Task: estimate the r2SCAN result for intermetallic MgGa2Al2 (space group I4/mmm, no. 139).
Answer: volume-normalised absorption cross-section of a small spherical particle in water over 400–700 nm 4.7 μm²/μm³ and volume-normalised absorption cross-section of a small spherical particle in water over 700–1350 nm 6.3 μm²/μm³

Task: estimate the r2SCAN+rVV10 result for Ba5Sb2OSe (space group P4/mmm, no. 123).
Answer: minimum Ba–O interatomic distance 2.58 Å, minimum Ba–Se interatomic distance 3.13 Å and minimum Ba–Sb interatomic distance 3.64 Å

Q: What does r2SCAN+rVV10 give for (H3O)Cl·H2O (space group P21/c, no. 14)?
A: The hole mass 4° off the a-axis is 1.2 m0, the m* of holes at 4° from the normal to (001) is 13 m0 and the effective hole mass parallel to b is 30 m0.

Q: What does r2SCAN give for Ca2NiAsN (space group P4/mmm)?
A: The lightness in the CIE L*a*b* color space is 75, the colour parameter a* is -2, the b* value is -1 and the chroma (C*ab) is 2.

Q: What does r2SCAN+rVV10 give for CuInHfTe3 (copper indium hafnium telluride) (space group P21/m, no. 11)?
A: The calculated bandgap energy is 0.21 eV.

Task: estimate the r2SCAN result for intermetallic HfMn4Al8 (space group I4/mmm, no. 139).
Answer: optical dielectric constant (real part, 633 nm) -1.1 and imaginary permittivity ε″ at 633 nm 16

Task: estimate the r2SCAN result for intermetallic Fe3Pd4Cu (space group I4/mmm, no. 139).
Answer: ρλ along the worst axis 11.9 ×10⁻¹⁶ Ω m² and spin polarization P of the electric current 69 %

Q: What does r2SCAN give for Mg3FePt12 (space group P4/mmm)?
A: The Fe 3d partial density of states at the Fermi level per eV per Fe atom is 0.41 and the Pt 5d partial density of states at the Fermi level per eV per Pt atom is 0.84.

Task: estimate the r2SCAN result for Cu2AuSnSe4 (copper gold tin selenide) (space group I-42m, no. 121).
Answer: calculated bandgap energy 0.00 eV

Q: What does r2SCAN give for La2MgGaN (lanthanum magnesium gallium nitride) (space group P4/mmm, no. 123)?
A: The intraband plasma frequency is 2.26 eV, the RMS Fermi velocity is 4.12 ×10⁵ m/s, the figure of merit ρ0λ is 41.6 ×10⁻¹⁶ Ω m², the plasma frequency along the direction where it is lowest is 2.09 eV, the ωp,max is 2.56 eV and the best-axis ρλ is 34.7 ×10⁻¹⁶ Ω m².

Q: What does r2SCAN give for intermetallic CaPdSn3 (space group I4mm, no. 107)?
A: The magnitude of the Pd quadrupole coupling constant is 51.5 MHz and the maximum palladium nuclear quadrupole resonance (NQR) frequency is 15.5 MHz.

Q: What does r2SCAN give for intermetallic La2Pd5Cu2In (space group P4/mbm, no. 127)?
A: The Vzz(La) is 9.56 ×10²¹ V/m², the (Vxx − Vyy)/Vzz at the La site is 0.37, the magnitude of the La quadrupole coupling constant is 47.6 MHz, the maximum lanthanum nuclear quadrupole resonance (NQR) frequency is 10.1 MHz, the Vzz(Cu) is -6.14 ×10²¹ V/m² and the (Vxx − Vyy)/Vzz at the Cu site is 0.69.

Q: What does r2SCAN give for CdZnO2 (cadmium zinc oxide) (space group Cm, no. 8)?
A: The electron effective mass at 5° from the normal to the ab plane is 0.11 m0, the electron effective mass in a direction tilted 5 degrees from the a axis is 0.13 m0 and the effective mass of electrons along the crystallographic b axis is 0.14 m0.

Q: What does r2SCAN+U give for 15R-BaMnO3 (space group R-3m, no. 166)?
A: The average net Bader charge per Ba atom is 1.63 e, the average net Bader charge per Mn atom is 1.93 e and the average net Bader charge per O atom is -1.19 e.

Task: estimate the r2SCAN result for intermetallic Ca5Cu2Sn5 (space group Immm, no. 71).
Answer: Ca 3d partial density of states at the Fermi level per eV per Ca atom 0.30, Cu 3d partial density of states at the Fermi level per eV per Cu atom 0.13, Sn 5s partial density of states at the Fermi level per eV per Sn atom 0.036 and Sn 5p partial density of states at the Fermi level per eV per Sn atom 0.53

Q: What does r2SCAN give for LaMg2MnN4 (lanthanum magnesium manganese nitride) (space group Pmn21, no. 31)?
A: The magnitude of the Mg quadrupole coupling constant is 4.63 MHz, the maximum magnesium nuclear quadrupole resonance (NQR) frequency is 1.28 MHz, the Vzz(Mn) is -1.97 ×10²¹ V/m², the (Vxx − Vyy)/Vzz at the Mn site is 0.12, the magnitude of the Mn quadrupole coupling constant is 15.7 MHz and the maximum manganese nuclear quadrupole resonance (NQR) frequency is 4.69 MHz.

Task: estimate the r2SCAN+rVV10 result for Y6P2Te3S (space group C2/m, no. 12).
Answer: lightness in the CIE L*a*b* color space 60, colour parameter a* 3, b* value 5 and chroma (C*ab) 6

Task: estimate the r2SCAN+rVV10 shifted to the HSE06 gap result for Cs4Na2BiP (cesium sodium bismuth phosphide) (space group P-6m2, no. 187).
Answer: zero-frequency electronic refractive index 2.72, high-frequency dielectric constant 7.40, refractive index n (λ = 589 nm) 3.11, static electronic birefringence 0.111, Δn at 589 nm 0.221 and energy at which direct absorption first reaches 1 per micrometre 1.13 eV

Task: estimate the r2SCAN result for Y2MgRhO6 (yttrium magnesium rhodium oxide) (space group P21/c, no. 14).
Answer: bulk-to-shear modulus ratio 2.15, longitudinal wave velocity 7.03 km/s, S-wave velocity VS 3.77 km/s, average elastic wave velocity vm 4.21 km/s, TD 558 K and κph,min 1.6 W/m·K

Q: What does r2SCAN shifted to the HSE06 gap give for Sr2TbInS5 (strontium terbium indium sulfide) (space group Cmc21, no. 36)?
A: The refractive index along the a axis at 589 nm is 2.47, the real part of the refractive index for E ∥ b at 589 nm is 2.46 and the RI at 589 nm (along c) is 2.48.

Task: estimate the r2SCAN result for CCTO (CaCu3Ti4O12).
Answer: 11 component of the elastic stiffness tensor in Voigt notation 421 GPa, 12 component of the elastic stiffness tensor in Voigt notation 132 GPa and 44 component of the elastic stiffness tensor in Voigt notation 110 GPa

Q: What does r2SCAN+rVV10 give for ZrS2 (zirconium sulfide) (space group R-3m, no. 166)?
A: The compression modulus is 36 GPa.
In the lab, ZrS2 (P-3m1) shows a bulk modulus of 32.7 GPa (powder, synchrotron XRD without pressure medium).

Task: estimate the r2SCAN+rVV10 shifted to the HSE06 gap result for Ta3Br7 (tantalum bromide) (space group Cmce, no. 64).
Answer: refractive index along the a axis at 589 nm 4.86, real part of the refractive index for E ∥ b at 589 nm 2.96 and RI at 589 nm (along c) 1.84

Task: estimate the r2SCAN result for intermetallic Mn2Co (space group Pnma, no. 62).
Answer: 44 component of the elastic stiffness tensor in Voigt notation 88.5 GPa, 55 component of the elastic stiffness tensor in Voigt notation 17.2 GPa and 66 component of the elastic stiffness tensor in Voigt notation 51.4 GPa